Computed values

crystal, symmetry, system, lab value, functional, volume [Å³/atom]
orthorhombic In₂AlAs₂Sb, #44, -, -, optB88-vdW, 29.5
Si5CGe4, R3m, -2% uniaxial strain along [0001], -, MACE-MPA-0 (machine-learned potential), 19.4
trigonal In₅GaN₅Sb, #156, -, -, DFT-PBEsol, 17.1
cubic Si₄GeC₃, #215, (110) plane strained biaxially by -1%, -, DFT-PBE, 12.8
α-NiS, #194, (0001) plane strained biaxially by -1.2%, unstrained NiS (P63/mmc): volume = 13.60 Å³/atom (diffraction), DFT-PBEsol, 12.6
WC-type VN, -, -, VN (Fm-3m): volume = 8.77 Å³/atom (diffraction), TPSS, 8.6
monoclinic ZrNb₂MoN₄, #8, -, -, MACE-MPA-0 (machine-learned potential), 11.1
trigonal HfZrS₂Se₂, #164, -, -, PET-OMAD-S+D3(BJ) (machine-learned potential), 21.4
trigonal TaReS₂Te₂, #156, -, -, r2SCAN+D3(BJ), 22.1
Ba2MnVO6, Fm-3m, -, -, PBE+U, 12.9
YSc2N3, Immm, at 6 GPa, -, DFT-r2SCAN, 12.2
orthorhombic SrPbCuO₃, #44, at p = 2.5 GPa, -, PET-OMat-S (machine-learned potential), 14.8